First-principles data

## Zr2MnCoSe2 (R3m), -1% biaxial strain in the (0001) plane
GGA-PBE results
lattice parameter a: 4.119 Å
lattice constant c: 20.40 Å
D_calc: 7.550 g/cm^3
mean nearest-neighbor separation: 2.511 Å
shortest Zr nearest-neighbour distance: 2.489 Å
longest Zr bond length in the first coordination shell: 2.894 Å

## Ag5Ge2 (R-3m), (10-10) biaxial strain, ε = +1%
PET-OMat-S (machine-learned potential) results
energy difference ΔE with respect to the unstrained lattice: 0.591 meV atom⁻¹
average in-plane stress (σxx + σyy)/2 (tensile > 0): 0.521 GPa

## FeCoCu (P3m1)
EAM (force field) results
polycrystalline shear modulus in the Voigt-Reuss-Hill approximation: 45.06 GPa
Young's modulus (Voigt–Reuss–Hill average): 122.2 GPa
C11: 239.9 GPa
C12: 108.4 GPa
C13: 78.28 GPa
C33: 263.9 GPa

## CaPbHf2O6 (Amm2)
MACE-MPA-0 (machine-learned potential) results
cell volume per atom: 13.9 Å3/atom

## TiCo2Hg (Fm-3m), at the lattice parameters of TiCo2Sn
r2SCAN meta-GGA results
remark: doubtful
computed VBM–CBM gap: 0.00 eV

## Be3Ga (P-6m2)
MACE-MPA-0 (machine-learned potential) results
remark: doubtful: it relaxed to a cell whose proportions differ from the given one's by over 8%
cell volume per atom: 10.3 Å3/atom

## α-ZrNBr
vdW-DF2 results
reciprocal of the direction-averaged inverse hole effective mass: 0.771 m_e

## LuAlHfO5 (Amm2)
mBJ results
reciprocal of the direction-averaged inverse hole effective mass: 2.872 m_e

## o-HfO2 (Pca2_1)
GGA-PBE results
D_calc: 10.29 g/cm^3
mean nearest-neighbor separation: 2.066 Å
lattice parameter a: 5.282 Å
lattice constant b: 5.055 Å
lattice constant c: 5.088 Å
d_min(Hf–any atom): 2.037 Å
experiment: HfO2 (tetragonal, P42/nmc): density = 10 g/cm³ (high-temperature form)

## GaSb (Pm-3m)
r2SCAN meta-GGA results
density of states within about 0.2 eV of the Fermi energy: 0.513 states/eV per atom

## SnSi3C2Ge2 (Pm), (010) biaxial strain, ε = +0.8%
GGA-PBEsol results
density of states within about 0.2 eV of the Fermi energy: 0.076 states/eV per atom
energy difference ΔE with respect to the unstrained lattice: 1.685 meV atom⁻¹
average in-plane stress (σxx + σyy)/2 (tensile > 0): 2.061 GPa

## ordered Sr0.5Ca0.5F2 (R-3m), (0001) biaxial strain, ε = -1.5%
GGA-PBE results
energy difference ΔE with respect to the unstrained lattice: 3.005 meV atom⁻¹
average in-plane stress (σxx + σyy)/2 (tensile > 0): -1.714 GPa

## ordered Ta0.5Nb0.5P (Pc), Pc ordered phase, 75% dissimilar pairs
GGA-PBEsol results
lattice parameter a: 4.691 Å
lattice constant b: 9.377 Å
lattice constant c: 6.104 Å
D_calc: 8.997 g/cm^3
mean nearest-neighbor separation: 2.512 Å

## Ba2TiSnO6 (P4/mmm), uniaxial [001] strain of -1%
MACE-MPA-0 (machine-learned potential) results
energy difference ΔE with respect to the unstrained lattice: 0.906 meV atom⁻¹
uniaxial stress (+ tensile, − compressive): -2.120 GPa

## Sc5N4P (C2/m), uniaxial [010] strain of -0.5%
PET-OMAD-S (machine-learned potential) results
cell volume per atom: 12.5 Å3/atom

## InScO3 (P63/mmc)
GGA-PBEsol results
static dielectric constant κ: 16.2

## cubic ZnTe, (001) biaxial strain, ε = +1.6%
GGA-PBEsol results
remark: doubtful
static dielectric constant κ: 11.8
experiment: unstrained ZnTe (cubic, F-43m): static permittivity = 10.4 (300 K)

## AgLiCl2 (R-3m)
GGA-PBEsol results
cell volume per atom: 18.5 Å3/atom

## NaBaTiNbO6 (F-43m)
GGA-PBEsol results
remark: doubtful
reciprocal of the direction-averaged inverse hole effective mass: 1.417 m_e

## InBSbAs (R3m)
vdW-DF-C09 results
cell volume per atom: 21.4 Å3/atom

## tetragonal CuMnAs (P4/nmm), (001) biaxial strain, ε = -3%
GGA-PBE results
computed VBM–CBM gap: 0.00 eV

## ordered SnS1.5Se0.5, 2D sheet, biaxial strain ε∥ = +1%
GGA-PBEsol results
remark: doubtful
ionization potential: 6.32 eV

## Sc2O2S (I4/mmm)
GGA-PBE results
computed lowest direct band-gap energy E_dir: 2.303 eV

## AuCuSn2 (P-3m1), -2.4% equibiaxial strain in (10-10), other strain components zero
PET-MAD-S 1.6 (machine-learned potential) results
energy difference ΔE with respect to the unstrained lattice: 14.79 meV atom⁻¹
average in-plane stress (σxx + σyy)/2 (tensile > 0): -5.074 GPa

## cubic perovskite LaAlO3, (111) biaxial strain, ε = +4.5%
LAK results
cell volume per atom: 11.9 Å3/atom
experiment: unstrained LaAlO3 (Pm-3m): volume = 11.11 Å³/atom (diffraction)

## tetragonal perovskite PbTiO3, uniaxial [001] strain of +1.6%
PET-OMat-S (machine-learned potential) results
lowest zone-center optical phonon frequency (negative if imaginary): 92.96 cm-1

## NaLiMg2F6 (Amm2)
HSE06@PBE results
computed lowest direct band-gap energy E_dir: 9.437 eV

## NiSn (Pm-3m)
SCAN results
cell volume per atom: 15.6 Å3/atom
experiment: NiSn (P63/mmc): volume = 18.18 Å³/atom (diffraction)

## La2YAlO6 (P3m1)
GGA-PBE results
remark: doubtful
reciprocal of the direction-averaged inverse hole effective mass: 4.913 m_e

## PtFeCo3Ni3 (P4mm), -1.5% equibiaxial strain in (001), other strain components zero
GGA-PBE results
remark: doubtful
energy difference ΔE with respect to the unstrained lattice: 8.099 meV atom⁻¹

## RhCu (P-6m2), +2% biaxial strain in the (0001) plane
CHGNet 0.3.0 (machine-learned potential) results
energy difference ΔE with respect to the unstrained lattice: 8.471 meV atom⁻¹
average in-plane stress (σxx + σyy)/2 (tensile > 0): 5.050 GPa

## Li4ZrTiSi2O10 (P4mm), (001) biaxial strain, ε = +2.4%
GGA-PBEsol results
perpendicular strain ε⊥ along the (001) normal: -3.109 %